Simulation summary

- BiInO3 in R32: PBEsol calculated direct band gap 1.671 eV
- orthorhombic ZnGeN2, biaxially strained by -1% in the (100) plane: PBE+U calculated direct band gap 2.065 eV [experiment: unstrained ZnGeN2 (Pna21): band gap = 3.4 eV (photoluminescence)]
- Pb2SeTe in P-4m2: mBJ calculated direct band gap 1.364 eV [experiment: PbSe0.5Te0.5 (alloy, Fm-3m): band gap = 0.3 eV (300 K, optical gap)]
- SnSi4Ge5 in I-4, +2% uniaxial strain along [100]: PBEsol calculated direct band gap 0.933 eV
- Zr3Si3N8 in R3: PBEsol calculated direct band gap 2.416 eV
- KLaAu4O8 in I-4, on the lattice of RbLaAu4O8: HSE06@PBE calculated direct band gap 3.246 eV
- anatase (TiO2): GW (G0W0@PBEsol) calculated direct band gap 4.054 eV [experiment: smallest direct gap = 3.98 eV (anatase, experiment quoted from earlier work)]
- beta-Si3N4, biaxially strained by +1.6% in the (11-20) plane: PBEsol calculated direct band gap 4.177 eV [experiment: unstrained Si3N4 (c (cubic), Fd-3m): band gap = 4.8 eV]
- chalcopyrite MgSiP2, +0.8% uniaxial deformation along [001]: HSE06@PBE calculated direct band gap 1.984 eV [experiment: unstrained MgSiP2 (chalcopyrite, I-42d): band gap = 2.03 eV]
- GeC3O8 in C2, +2% uniaxial deformation along [100]: HSEsol calculated direct band gap 6.424 eV
- Mg2TiGeO6 in R3, at 10 GPa: PBE calculated direct band gap 3.467 eV
- ordered W0.5Mo0.5Se0.5Te1.5 in P3m1: GW (G0W0@PBE) (remark: doubtful) calculated direct band gap 1.359 eV
- SnSiO4 in P2, +2% biaxial strain in the (001) plane: HSE03 calculated direct band gap 4.292 eV
- Ta2O5 in Pmm2, uniaxially strained by +1.6% along [010], zero transverse strain: PBEsol calculated direct band gap 2.631 eV [experiment: unstrained Ta2O5 (Amm2): band gap = 4.0 eV (powder, diffuse reflectance)]
- Ba3ZrTi2O9 in P4/mmm, biaxially strained by +1.5% in the (100) plane: HSE03 calculated direct band gap 3.115 eV
- A-type La2O3, biaxially strained by +2.25% in the (0001) plane: HSE06@PBE calculated direct band gap 5.846 eV [experiment: La2O3 (C-form, Ia-3): optical gap = 5.6 eV (film, onset of strong absorption, UV absorption edge)]